* SnTe (tin monotelluride) (P6<sub>3</sub>mc): r²SCAN+rVV10 modulus of rigidity 18 GPa, Young's modulus 45 GPa; vs measured: SnTe (Fm-3m): shear modulus 20.8 GPa (isotropic average of measured elastic constants), Young's modulus 51.2 GPa (ultrasonic pulse echo)
* CrVO<sub>2</sub>ClF (I4/m): r²SCAN+U modulus of rigidity 34 GPa, Young's modulus 85 GPa
* TlScS<sub>2</sub> (R-3m): r²SCAN+rVV10 modulus of rigidity 34 GPa, Young's modulus 86 GPa
* Sr<sub>3</sub>AuSn<sub>3</sub> (C2/m): DFT (r2SCAN) modulus of rigidity 27 GPa, Young's modulus 67 GPa
* TaBS (P-3m1): DFT (r2SCAN) modulus of rigidity 37 GPa, Young's modulus 91 GPa
* KInGe<sub>3</sub>Si<sub>2</sub> (Cmc2<sub>1</sub>): DFT (r2SCAN) modulus of rigidity 41 GPa, Young's modulus 100 GPa
* ZnNiGe<sub>2</sub>O<sub>6</sub> (R3): r²SCAN+U modulus of rigidity 87 GPa, Young's modulus 229 GPa
* Ga<sub>2</sub>GeAs<sub>2</sub> (Imm2): r²SCAN+rVV10 modulus of rigidity 49 GPa, Young's modulus 119 GPa
* Zr<sub>2</sub>CN (C2/m): DFT (r2SCAN) modulus of rigidity 182 GPa, Young's modulus 438 GPa
* Pt<sub>2</sub>ZrO<sub>6</sub> (P4<sub>2</sub>/mnm): DFT (r2SCAN) modulus of rigidity 75 GPa, Young's modulus 204 GPa
* MgGeN<sub>2</sub> (magnesium germanium nitride) (Pca2<sub>1</sub>): DFT (r2SCAN) modulus of rigidity 90 GPa, Young's modulus 229 GPa
* (OF<sub>2</sub>)(PF<sub>5</sub>) (P2<sub>1</sub>): r²SCAN+rVV10 modulus of rigidity 5 GPa, Young's modulus 12 GPa
* CuAuBe<sub>2</sub> (Fm-3m): DFT (r2SCAN) modulus of rigidity 57 GPa, Young's modulus 154 GPa
* K<sub>2</sub>Nd<sub>3</sub>Te<sub>2</sub>Se<sub>2</sub>S (R3m): r²SCAN+rVV10 modulus of rigidity 26 GPa, Young's modulus 64 GPa
* TaNbC (P3m1): DFT (r2SCAN) modulus of rigidity 129 GPa, Young's modulus 330 GPa
* NaGeTaO5 (C2/c): r²SCAN+rVV10 modulus of rigidity 52 GPa, Young's modulus 133 GPa
* NaLi2Ca3Mg3SbAs2Te3 (P3m1): DFT (r2SCAN) modulus of rigidity 26 GPa, Young's modulus 64 GPa
* Tl<sub>2</sub>PdAs<sub>4</sub>Se<sub>6</sub>S<sub>2</sub> (Cm): r²SCAN+rVV10 modulus of rigidity 9 GPa, Young's modulus 23 GPa
* ZnAlNOF<sub>6</sub> (C2/m): r²SCAN+rVV10 modulus of rigidity 32 GPa, Young's modulus 81 GPa
* Si<sub>41</sub>C<sub>39</sub> (P-4): DFT (r2SCAN) modulus of rigidity 195 GPa, Young's modulus 452 GPa
* Sc5HfTi2N8 (C2/m): DFT (r2SCAN) modulus of rigidity 186 GPa, Young's modulus 443 GPa
* Th<sub>2</sub>AsI<sub>2</sub> (R-3m): DFT (LDA) modulus of rigidity 12 GPa, Young's modulus 33 GPa
* Pd<sub>6</sub>ZrO<sub>8</sub> (Fm-3m): DFT (r2SCAN) modulus of rigidity 38 GPa, Young's modulus 106 GPa
* PtBe<sub>4</sub>Zn (F-43m): DFT (r2SCAN) modulus of rigidity 136 GPa, Young's modulus 322 GPa